First-principles data

formula  space group  system  method  remark  result  measured
Zr3Au2In  P4/mmm  -  r2SCAN meta-GGA  -  formation energy -0.51 eV/atom  -
YbNiPtAs$_2$  P4/mmm  superlattice period 2 + 2  r2SCAN meta-GGA  -  volume 17.5 Å³/atom  -
Ti2SnC MAX phase  P63/mmc  -  DFT (PBEsol)  -  near-Fermi-level density of states (DOS, window half-width ≈ 0.4 eV) 0.482 states/eV per atom  -
Ta4ReWMnCr  Pmm2  3 + 3 superlattice  r2SCAN meta-GGA  -  theoretical VBM–CBM gap 0.00 eV  -
NbVRu$_3$Ge$_2$  R3m  superlattice period 1 + 1  vdW-DF2  -  near-Fermi-level density of states (DOS, window half-width ≈ 0.4 eV) 0.241 states/eV per atom  -
ZrCd$_6$  Fm$\bar{3}$m  -  HSE06 hybrid DFT  -  near-Fermi-level density of states (DOS, window half-width ≈ 0.4 eV) 0.635 states/eV per atom  -
Hf$_2$Ni$_8$AgHg  P$\bar{4}$m2  superlattice period 1 + 1  HSE06 hybrid DFT  -  near-Fermi-level density of states (DOS, window half-width ≈ 0.4 eV) 0.450 states/eV per atom  -
In$_3$GaTe$_2$S$_2$  Pm  -  PBEsol+D3  doubtful: it includes the strain energy of another functional's geometry  formation energy -0.42 eV/atom  -
Pd$_6$SnPb  R$\bar{3}$m  superlattice period 2 + 2  DFT-LDA  doubtful: the k-mesh, or the interpolation on it, may be too coarse  near-Fermi-level density of states (DOS, window half-width ≈ 0.4 eV) 0.458 states/eV per atom  -
Lu2SbAs  R-3m  -  DFT (PBEsol)  -  volume 24.4 Å³/atom  -
body-centered cubic tantalum metal  -  -  DFT-LDA  -  volume 17.2 Å³/atom  volume 18.06 Å³/atom (diffraction)
MnCu4ZnInGa  P4mm  2 + 2 superlattice  r2SCAN meta-GGA  -  theoretical VBM–CBM gap 0.00 eV  -
Mg2Zn2S2SeTe  Pm  2 + 2 superlattice  HSE06 hybrid DFT  -  theoretical VBM–CBM gap 2.19 eV  -
4Hb-tantalum(IV) sulfide  -  -  optB88-vdW  doubtful: it includes the strain energy of another functional's geometry  formation energy -1.31 eV/atom  TaS2 (phase not stated): formation enthalpy -354 kJ/mol, or -1.223 eV/atom (298.15 K)
Be4CoAl  F-43m  -  PET-OMat-S (machine-learned potential)  -  formation energy -0.34 eV/atom  -
BaPt2Ag2Au  Cccm  -  AM05  doubtful: it includes the strain energy of another functional's geometry  formation energy -0.29 eV/atom  -
LaAu$_2$Sn$_2$  P4/nmm  -  r2SCAN meta-GGA  doubtful  near-Fermi-level density of states (DOS, window half-width ≈ 0.4 eV) 0.358 states/eV per atom  -
Pd4Si  Cmmm  -  DFT (PBEsol)  -  R(589 nm) 55.28 %; real part of the complex refractive index at 589 nm 2.698; imaginary part of the refractive index at 589 nm 3.233; imaginary part of the refractive index at 193 nm 1.544  -
BaCaZrPbO$_6$  C2/m  superlattice period 2 + 2  HSE06 hybrid DFT  -  ρ 6.657 g/cm3; mean nearest-neighbour (NN) spacing 2.165 Å; lattice parameter along the a axis 10.12 Å; cell parameter along the b axis 5.903 Å; lattice parameter c 10.12 Å; β (conventional cell) 109.2 °  -
RhPt2AlGa  Cmmm  2 + 2 superlattice  DFT (PBEsol)  doubtful: the k-mesh, or the interpolation on it, may be too coarse  near-Fermi-level density of states (DOS, window half-width ≈ 0.4 eV) 0.288 states/eV per atom  -
GdErB3C2  Amm2  1 + 1 superlattice  HISS  -  theoretical VBM–CBM gap 0.00 eV  -
Ti$_2$Si  I4/mcm  -  HSE03  -  near-Fermi-level density of states (DOS, window half-width ≈ 0.4 eV) 0.419 states/eV per atom  -
CuPtCo2O4  P2/m  1 + 1 superlattice  vdW-DF3-opt2  -  volume 10.1 Å³/atom  -
Nb2RuCo3  R-3m  -  PET-OMat-S (machine-learned potential)  -  VRH shear modulus G 98.33 GPa; E$_{Hill}$ 257.3 GPa; C$_{11}$ 353.8 GPa; C$_{12}$ 148.1 GPa; C$_{13}$ 160.7 GPa; C$_{33}$ 370.0 GPa  -